Calculations on C3IN [P21/m] with PET-OMat-S+D3(BJ) (machine-learned potential) yield an atomic volume of 21.0 Å3/atom.
Calculations on Cr3GeP [Cmcm] with PBEsol yield an atomic volume of 13.2 Å3/atom.
With PBEsol, we obtain for Zr4NiPt3Ge4 [Pm] (-3% uniaxial strain along [010]) an atomic volume of 16.3 Å3/atom.
With PBEsol, we obtain for orthorhombic BAlN<sub>2</sub> [Pca2<sub>1</sub>] an atomic volume of 7.8 Å3/atom.
With HSE06, we obtain for ZnPo [Fm-3m] an atomic volume of 25.9 Å3/atom. Experimentally, ZnPo (F-43m) has a volume of 31.39 Å³/atom (diffraction).
Calculations on orthorhombic SrCuO<sub>2</sub> (pressurized to 15 GPa) with r²SCAN yield an atomic volume of 12.6 Å3/atom.
With GFN1-xTB (tight binding), we obtain for tetragonal Nb<sub>7</sub>Mo [P4/mmm] an atomic volume of 18.6 Å3/atom.
Calculations on tetragonal MgHf<sub>2</sub>Ni<sub>9</sub> [P4/mmm] (+2.4% (001) biaxial strain) with PBEsol yield an atomic volume of 12.4 Å3/atom.
Calculations on BaCuPb2 [Cmcm] with PBEsol yield an atomic volume of 28.6 Å3/atom.
With rev-vdW-DF2, we obtain for trigonal In<sub>2</sub>B<sub>2</sub>N<sub>3</sub>As [P3m1] an atomic volume of 13.4 Å3/atom.
With PBEsol, we obtain for CuPdAgIn [Pmm2] an atomic volume of 15.7 Å3/atom.
Calculations on tetragonal PtPd<sub>2</sub>Tl [P4/mmm] (+1.6% (001) biaxial strain) with r²SCAN yield an atomic volume of 16.8 Å3/atom.
With PET-OMat-S+D3(BJ) (machine-learned potential), we obtain for rhombohedral COS [R3m] (pressurized to 1 GPa) an atomic volume of 19.1 Å3/atom.
With r²SCAN, we obtain for cubic Mg<sub>2</sub>SnSe<sub>4</sub> [Fd-3m] (+0.8% (001) biaxial strain) an atomic volume of 24.9 Å3/atom.
With r²SCAN, we obtain for orthorhombic ScB<sub>4</sub>N<sub>5</sub> [Imm2] an atomic volume of 7.2 Å3/atom.
Calculations on rhombohedral BiAlO<sub>3</sub> [R3c] (-1% (10-10) biaxial strain) with HSE06 yield an atomic volume of 10.9 Å3/atom.
Calculations on trigonal AuGe<sub>4</sub> [P3<sub>1</sub>21] with PBEsol yield an atomic volume of 19.3 Å3/atom.
Calculations on rhombohedral TaTe<sub>2</sub> [R3m] (pressurized to 6 GPa) with BEEF-vdW yield an atomic volume of 24.9 Å3/atom. Experimentally, TaTe2 (C2/m) at ambient pressure has a volume of 26.32 Å³/atom (diffraction).
Calculations on HfIrPd [Cmcm] with r²SCAN yield an atomic volume of 16.9 Å3/atom.
Calculations on cubic NbMnRuGa [F-43m] (-3% (001) biaxial strain) with LDA yield an atomic volume of 13.1 Å3/atom.
Calculations on orthorhombic Zr<sub>2</sub>Co<sub>2</sub>Ag [Immm] with PET-OMat-S (machine-learned potential) yield an atomic volume of 16.6 Å3/atom.
With PBEsol, we obtain for tetragonal SrPd<sub>2</sub>GaP [I4mm] an atomic volume of 18.4 Å3/atom.
With PET-OMAD-S (machine-learned potential), we obtain for Sc5RhCu4 [P4/mmm] an atomic volume of 16.4 Å3/atom.
Calculations on tetragonal Au<sub>5</sub>In<sub>2</sub>Sn [I4/mmm] with PET-OMat-S (machine-learned potential) yield an atomic volume of 20.7 Å3/atom.
With PBEsol, we obtain for trigonal Ga<sub>4</sub>NP<sub>3</sub> [P3m1] an atomic volume of 17.8 Å3/atom.
Calculations on pyrite-type PbO<sub>2</sub> [Pa-3] (ε_[001] = +4.5%, uniaxial) with PBEsol yield an atomic volume of 13.1 Å3/atom. Experimentally, unstrained PbO2 (P42/mnm) has a volume of 13.88 Å³/atom (diffraction).
With OFR2, we obtain for Fe5Si [P-62m] (+0.5% biaxial strain in the (0001) plane) an atomic volume of 10.3 Å3/atom.
With LDA, we obtain for tetragonal ordered MgSn<sub>0.5</sub>Si<sub>0.5</sub>As<sub>2</sub> [I-4] (+2% (100) biaxial strain) an atomic volume of 25.1 Å3/atom.
Calculations on rhombohedral Ti<sub>3</sub>CoS<sub>6</sub> [R3] (R3 site ordering, fraction of unlike pairs = 45%) with PET-OMat-S (machine-learned potential) yield an atomic volume of 17.1 Å3/atom.
With PET-OMat-S (machine-learned potential), we obtain for orthorhombic BAl<sub>3</sub>Sb<sub>2</sub>As<sub>2</sub> [Cmm2] an atomic volume of 23.9 Å3/atom.
Calculations on AgAuGa2Se4 [I-4] (+1.5% uniaxial strain along [100]) with HSE06 yield an atomic volume of 24.9 Å3/atom.
Calculations on orthorhombic Ag<sub>3</sub>Au<sub>5</sub>Al<sub>6</sub> [Amm2] with r²SCAN yield an atomic volume of 16.4 Å3/atom.